VCoSi [#62], (010) facet, 7.1 Å film by PET-OMat-S (machine-learned potential) → surface energy σ 2.8 J/m²
rock-salt PbSe [Fm-3m], (110) surface, 6.6 Å film by rVV10 → work function Φ 4.6 eV
RuGeS [#31], (100) facet, 7.4 Å film by PBE → electron affinity (EA) 4.5 eV
TaNbS2Se2 [#8], 2D form, 1 layer by rev-vdW-DF2 → N(E) within ~0.2 eV of E_F 0.709 states/eV per atom
Al2Pd3 [#139], (110) facet, 8.7 Å film by PBE (remark: doubtful) → N(E) within ~0.2 eV of E_F 0.326 states/eV per atom
NbWO4 [#113], (100) facet, 4.9 Å film by r²SCAN (remark: doubtful: it includes the strain energy of another functional's geometry) → surface energy σ 1.6 J/m²
InAs, (110) surface slab, about 11 Å thick, with Sb for the outermost As by HSE06@PBE → calculated band gap E_g 0.8 eV
hexagonal Li3Sb [#194], (0001) facet, 8.3 Å film by RPBE+D3 → calculated direct band gap 1.378 eV; vs experiment: Li3Sb (Fm-3m): smallest direct gap 3.1 eV (film, optical)
BiSbSeTe2, 2D form by r²SCAN → VBM depth below vacuum 5.4 eV
Sn2CGe [#160] by PBEsol → unit-cell parameter a 3.900 Å, lattice constant c 19.84 Å, D_calc 6.139 g cm⁻³, mean nearest-neighbour (NN) spacing 2.316 Å, min. internuclear distance 2.196 Å
BaSrTi2O6 [Imm2], neutral O vacancy (site 2 of 3), 30-atom cell, from the pure elements by PBE → defect formation energy 5.4 eV
GeSi3O8 [#5] by GLLB-SC → calculated largest gap near E_F 7.972 eV, calculated E_LUMO − E_HOMO 7.972 eV